DFT results

Compound, Symmetry, System, experiment, Functional, Remark, Result
NiCrMgO4, "Pmmn, orthorhombic", -, -, PBE+U, -, largest on-site spin moment 2.840 Bohr magnetons
3R-gallium selenide, -, -, GaSe (P63/mmc): volume 24.24 Å³/atom (diffraction), PBE+D3(BJ), -, V/N 24.4 A^3/atom
Mn4N, P-43m, -, -, PBEsol, doubtful, density of states within about 0.2 eV of the Fermi energy 1.305 states/eV per atom
Al8Co4Ti, "I4/mmm, tetragonal", -, -, PBE, -, V/N 13.7 A^3/atom
Hf8C5, "R-3m, rhombohedral", -, -, revTPSS, -, computed energy band gap 0.00 eV
TaNb4N5, C2/m, -, -, revPBE, -, density of states within about 0.2 eV of the Fermi energy 0.406 states/eV per atom
AlGe2TaO6, "Fm-3m, cubic", at 8 GPa, -, BLYP, -, "computed direct gap Eg,dir 2.133 eV"
Cd2AsCl, "P3m1, trigonal", at 3 GPa, -, HSE06, -, computed energy band gap 0.00 eV
SnGeSi2O8, "Cmm2, orthorhombic", -, -, PBEsol, -, wavenumber of the lowest-lying optical phonon at the Brillouin zone centre (negative if imaginary) 164.6 cm^-1
C2Si, "P3m1, trigonal", -, -, PBE, -, wavenumber of the lowest-lying optical phonon at the Brillouin zone centre (negative if imaginary) 227.2 cm^-1; one-third of the trace of the high-frequency dielectric tensor 7.095; static refractive index n(0) averaged over directions 2.664; optical anisotropy Δn (ne − no) -0.047
corundum-type gallium(III) oxide, -, +2% uniaxial strain along [0001], "unstrained Ga2O3 (R-3c): a = 4.982, c = 13.433 Å (powder); unstrained Ga2O3 (alpha, R-3c): density 6.44 g/cm³", PBEsol, -, a 4.983 Å; length of lattice vector c 13.73 Å; volumetric mass density 6.326 g/cm^3; mean NN distance 1.936 Å; smallest first-neighbour distance of gallium 1.936 Å; distance from Ga to its farthest first-shell neighbor 2.088 Å
MoW2S6, -, isolated sheet, -, HSE03, -, E_vac − E_VBM 6.07 eV
SnSi11, "Cm, monoclinic", -, -, r²SCAN, -, a 10.82 Å; cell length b 3.895 Å; length of lattice vector c 13.07 Å; volumetric mass density 2.578 g/cm^3; mean NN distance 2.357 Å; β angle of the conventional unit cell 90.13 deg
Ta2Zr, "Fmmm, orthorhombic", -, -, PBE, -, bulk modulus B0 144 GPa
CrB-type nickel monoboride, -, -, -, PBEsol, -, DOS(EF) 0.280 states/eV per atom; mean Fermi velocity ⟨vF⟩ 4.700 10⁵ m/s
BaSrTi2O6 (BST50), "R3m, rhombohedral", +2% biaxial strain in the (0001) plane, -, rigid-ion Morse (force field), doubtful, ΔE vs. the undeformed cell 11.19 meV per atom; half-trace of the in-plane stress tensor (compression negative) 6.936 GPa